First-principles data

KSnAs (#186) (-2% isotropic strain within the (10-10) plane) was studied in SCAN, where its calculated smallest valence-to-conduction band gap at the same k-point equals 0.588 eV.
Cd2Be3Te5 (#119) was studied in PBEsol (remark: without LO-TO splitting), where its top zone-centre optical mode equals 483 cm-1.
Co2CuSi2 (R3m) was studied in PBEsol, where its density ρ equals 7.275 g/cc, its mean nearest-neighbour distance equals 2.304 Å, its cell length a equals 3.812 Å, its c lattice constant equals 12.93 Å and its mean bond length between the Cu site and its 14 nearest neighbours equals 2.605 Å.
Ba2ScMoO6 (Fm-3m) was studied in vdW-DF-cx (remark: doubtful: it includes the strain energy of another functional's geometry), where its enthalpy of formation equals -3.2 eV/atom.
Sn5SSe4 (I4/m) (on the lattice of Pb5SSe4) was studied in PBEsol, where its mean nearest-neighbour distance equals 2.991 Å and its mean bond length between the Sn site and its 6 nearest neighbours equals 3.028 Å.
Within LDA, L21 Ni2CuSn is found to have an atomic volume of 12 Å³/atom. Experiment gives Ni2CuSn (Fm-3m) a volume of 13.05 Å³/atom (diffraction).
Ta2WMo5 (#139) was studied in optB88-vdW, where its enthalpy of formation equals -0.1 eV/atom.
Within EAM (force field), Ti6W5Al (#71) ([100] axis strained uniaxially by -1.5%) is found to have an elastic strain energy of 2.691 meV/atom and a stress along the uniaxial loading direction (positive for tension) of -3.378 GPa.